How well do first-principles methods describe Cs2CdBr4 (Pnma)?

### Volume
| source | value | notes |
|---|---|---|
| r2SCAN meta-GGA | 41.79 Å³/atom | calculated |
| r²SCAN+rVV10 | 39.29 Å³/atom | calculated |
| experiment | 40.60 Å³/atom | diffraction |